First-principles data

orthorhombic CaNiIn$_2$ in Cmcm by r²SCAN => magnetization M 0.0 μB/atom
Ca3Pt4Ge4 in Immm by r²SCAN => formation energy -0.9 eV atom⁻¹
orthorhombic Zr$_3$SiO in Cmcm by r²SCAN => formation energy -1.6 eV atom⁻¹
zinc blende MnS by r2SCAN+rVV10 => calculated min. direct gap 2.10 eV
tetragonal Mn$_2$Ga in I4/mmm by PBEsol+DMFT at 600 K with a fixed double counting, paramagnetic => band gap of the paramagnetic state from DMFT 0.0 eV, largest DMFT instantaneous local moment m$_{inst}$ along the spin quantisation axis 3.47 μB, DMFT persistent local moment 3.25 μB [experiment: Mn2Ga (tetragonal DO22, I4/mmm): band gap = 0 eV (a metal, no gap)]
K2AuP in Cmcm by r2SCAN+rVV10 => cell volume per atom 27 Å³/atom [experiment: volume = 27.90 Å³/atom (diffraction)]
hexagonal Ti$_{10}$Ga$_3$Sb$_3$ in P$\bar{6}$2m, (11$\bar{2}$2) surface plane by r²SCAN => surface formation energy 1.7 J m-2
monoclinic Li$_4$(OH)$_3$Br in P2$_1$/m by HSE06 => cell volume per atom 12 Å³/atom [experiment: volume = 12.19 Å³/atom (diffraction)]